Ga3AlP2Sb2 (No. 156), on the lattice of Ga3AlAs2Sb2 / DFT-PBEsol / lowest zone-centre optic mode frequency (negative when imaginary): 39.10 1/cm
KAg3ZrSe4 (P-43m) / GAM (remark: without LO-TO splitting) / highest Γ-point phonon frequency: 248 1/cm
WMoRuCo intermetallic (No. 25) / DFT-PBEsol / atomic volume: 13.6 Å3/atom
CaBiAsO6 (No. 149) / DFT-PBEsol / C13: 52.59 GPa / C33: 111.6 GPa / C44: 41.87 GPa / Poisson's ratio (Hill): 0.292 / polycrystalline longitudinal sound velocity: 5.348 km/s / transverse sound velocity vt of the polycrystalline aggregate: 2.898 km/s
hafnium indium nitride Hf3InN (No. 221) / vdW-DF-cx (remark: without LO-TO splitting) / highest Γ-point phonon frequency: 484 1/cm
actinium lutetium selenide AcLuSe3 (No. 63) / DFT-r2SCAN / lowest zone-centre optic mode frequency (negative when imaginary): 48.20 1/cm
niobium platinum silicide Nb2PtSi2 (No. 71) / DFT (LDA) / atomic volume: 15.0 Å3/atom
ScAgGa (P-6m2) / DFT (LDA) / C13: 64.27 GPa / C33: 125.5 GPa / C44: 48.14 GPa / Poisson's ratio (Hill): 0.282 / polycrystalline longitudinal sound velocity: 4.990 km/s / transverse sound velocity vt of the polycrystalline aggregate: 2.751 km/s
hafnium ruthenium nitride HfRu3N4 (No. 221) / DFT-PBEsol (remark: without LO-TO splitting) / highest Γ-point phonon frequency: 472 1/cm
BaLaZn4 intermetallic (No. 191) / DFT-HSE06 / lowest zone-centre optic mode frequency (negative when imaginary): 41.16 1/cm
strontium hafnium tin oxide Sr2HfSnO6 (No. 12) / DFT (LDA) / atomic volume: 13.0 Å3/atom
hexagonal osmium monoboride / PET-OMat-S (machine-learned potential) / atomic volume: 10.5 Å3/atom
Zr2Sb (P4/nmm) / DFT (LDA) / electronic density of states near the Fermi level (within about 0.4 eV): 0.703 states/eV per atom
ZrVSn intermetallic (No. 139) / r2SCAN+SOC / electronic density of states near the Fermi level (within about 0.2 eV): 0.579 states/eV per atom
Si3P4 (No. 176) / BEEF-vdW / formation energy: 0.10 eV atom⁻¹
PbCd2SeTe2 (No. 8), +0.75% uniaxial strain along [010] / HSEsol / computed VBM–CBM gap: 1.82 eV
indium gallium aluminum nitride InGaAlN3 (No. 8) / DFT (LDA) / computed Eg (direct): 1.407 eV
AlHBr (Immm), on the lattice of TlHBr / DFT-HSE06 / computed Eg (direct): 2.477 eV
CdHg2SnTe4 (I-4), on the lattice of CdHg2ZnTe4 / DFT-PBEsol (remark: without LO-TO splitting) / highest Γ-point phonon frequency: 174 1/cm
1T-PtSe2 (P-3m1) / r2SCAN+rVV10 / mass density: 9.253 g/cm3 / average nearest-neighbor distance: 2.515 Å / unit-cell edge length a: 3.731 Å / cell parameter along the c axis: 5.255 Å / average Pt-site bond length (6 nearest neighbors): 2.515 Å [measured: density 9.53 g/cm³, a = 3.727 Å (1T bulk)]
CuAgB2S4 (I-4) / DD-RSH-CAM / computed VBM–CBM gap: 3.35 eV
CdZnSi2SbP3 (P1) / TASK / computed Eg (direct): 1.722 eV
PtAuCuZn intermetallic (No. 47) / DFT-HSE06 / computed VBM–CBM gap: 0.00 eV
hafnium platinum sulfide Hf2PtS6 (No. 164), -1% uniaxial strain along [11-20] / HSE06+D3 / lowest zone-centre optic mode frequency (negative when imaginary): 16.48 1/cm
Ga2SbBi (I-42d) / DFT-HSE06 / atomic volume: 30.4 Å3/atom
Ta2CoNi3 intermetallic (No. 166) / DFT-r2SCAN (remark: without LO-TO splitting) / highest Γ-point phonon frequency: 405 1/cm
ordered ZrAl0.5In0.5 (No. 47) / PET-OMAD-S (machine-learned potential) / formation energy: -0.42 eV atom⁻¹
Bi3SbP4S4 (No. 1) / rVV10 (remark: doubtful: the reference from which the result counts may be unsound) / energy relative to the composition-weighted average of SbPS and BiPS in their P1 forms: -3.876 meV atom⁻¹
Hf2TaCN2 (No. 139) / r2SCAN-L / atomic volume: 11.5 Å3/atom
WMoIrPt (Pmmm) / DFT-r2SCAN / bulk elastic modulus: 330 GPa
lead zinc sulfide Pb2ZnS3 (No. 63), on the lattice of Pb2CdS3 / TPSSh / computed VBM–CBM gap: 1.15 eV
Cu10AgAu intermetallic (No. 12) / DFT-PBEsol / atomic volume: 12.3 Å3/atom